Simulation summary

When Ti4Zn3Ga [Pmmm, no. 47] is calculated with GGA-PBEsol, the volume per atom is 15 Å³/atom.
When V [Im-3m] (no spin) is calculated with r²SCAN+rVV10, the volume per atom is 13 Å³/atom. In experiments on V (Im-3m), the volume is 13.85 Å³/atom (300 K, diffraction).